At the MACE-MPA-0 (machine-learned potential) level, SrPbTiSnO6 [Pmm2] (+3% biaxial strain in the (001) plane) shows an energy relative to the unstrained cell of 17.72 meV/atom and a mean in-plane stress, positive in tension of 6.782 GPa.

According to PET-OMat-S (machine-learned potential), PbCdTe2 [R-3m] (-0.75% biaxial strain in the (0001) plane) has an energy relative to the unstrained cell of 0.623 meV/atom and a mean in-plane stress, positive in tension of -0.413 GPa.

According to PBEsol, cubic In$_2$Hf$_2$O$_7$ [#227] (at a pressure of 6 GPa) has a volume of 12.0 Å³/atom.

According to PBEsol, tetragonal MnFeCo$_3$Ni$_3$ [#99] (+2% strain applied along the [110] axis) has a magnetic moment of 1.36 μB/atom.

Experiment gives RbCl (Fm-3m) a band gap of 8.5 eV (rock salt, mostly low-temperature values). According to GW (G0W0 from PBE), rock salt RbCl [#225] has a theoretical smallest direct gap of 7.758 eV.

According to PBE+U, orthorhombic GdCo$_5$As$_2$P [#63] has a lattice constant a of 3.652 Å, a lattice constant b of 11.79 Å and a lattice constant c of 11.59 Å.

At the PBEsol level, tetragonal TaVSe$_5$ [#107] shows a volume of 36.1 Å³/atom.

At the SevenNet-0 (machine-learned potential) level, Ba2ZrSnO6 [P4/mmm] (remark: without LO-TO splitting) shows a highest zone-center phonon of 708 cm-1.

According to PET-OMat-S (machine-learned potential), tetragonal Zr$_3$Ga$_2$ [#127] (+3% [100]/[001] shear strain) has an energy relative to the unstrained cell of 4.884 meV/atom and a shear stress of 2.600 GPa.

According to PBEsol, orthorhombic Pb$_2$HfTiO$_6$ [#25] (remark: doubtful) has a hole mass (harmonic mean over directions) of 0.509 m_e.

According to vdW-DF-cx, orthorhombic WMo [#65] (+2% equibiaxial strain in (100)) has a theoretical band gap of 0.00 eV.

According to MACE-MPA-0 (machine-learned potential), hexagonal Zr$_3$Pt [#194] has a formation energy of -0.42 eV/atom.

At the r2SCAN+rVV10 level, rhombohedral Rh$_4$SbAs [#166] shows a density of states within about 0.2 eV of the Fermi level of 0.371 states/eV per atom.

According to PBEsol, trigonal Li$_2$BiGaO$_4$ [#164] has a formation energy of -1.48 eV/atom.

At the PET-OMat-S+D3(BJ) (machine-learned potential) level, rhombohedral Al$_2$PAs [#160] (at the lattice parameters of Ga$_2$PAs) shows a shear modulus (Hill average) of 42.67 GPa, a Young's modulus (Hill average) of 108.7 GPa, an elastic constant C11 of 145.9 GPa, an elastic constant C12 of 52.05 GPa, an elastic constant C13 of 42.77 GPa and an elastic constant C33 of 154.8 GPa.

At the PET-OMAD-S+D3(BJ) (machine-learned potential) level, Sc2GaN3 [Immm] shows a volume of 10.4 Å³/atom.

At the LDA level, trigonal La$_2$YScO$_6$ [#156] (remark: doubtful: it includes the strain energy of another functional's geometry) shows a formation energy of -3.68 eV/atom.

According to PBE+U, monoclinic KFeTi$_2$F$_{11}$ [#12] has a volume of 14.4 Å³/atom.

According to rev-vdW-DF2, hexagonal GaBP$_2$ [#187] (remark: without LO-TO splitting) has a highest zone-center phonon of 594 cm-1.

At the SevenNet-l3i5 (machine-learned potential) level, monoclinic ZrNbO$_4$ [#11] shows a bulk modulus of 179 GPa.

In experiments on unstrained LaAgOS (P4/nmm), the volume is 18.74 Å³/atom (diffraction). According to PET-OMAD-S (machine-learned potential), trigonal LaAgOS [#156] (+2.4% strain applied along the [1$\bar{1}$00] axis) has a volume of 21.4 Å³/atom.

According to PBE+D3(BJ), monoclinic ZrPtP$_2$Br$_2$ [#6] has a formation energy of -0.74 eV/atom.

According to PET-OMat-S (machine-learned potential), orthorhombic IrWO$_5$ [#38] has a volume of 13.6 Å³/atom.

According to PBE, rhombohedral ScGaN$_2$ [#166] (+1% equibiaxial strain in (0001)) has a lattice constant a of 3.173 Å, a lattice constant c of 14.88 Å, a density of 5.476 g/cm³, a mean distance to the nearest neighbour of 2.201 Å, a shortest distance from Sc to its first shell of neighbours of 2.236 Å and a longest distance from Sc to its first shell of neighbours of 2.236 Å.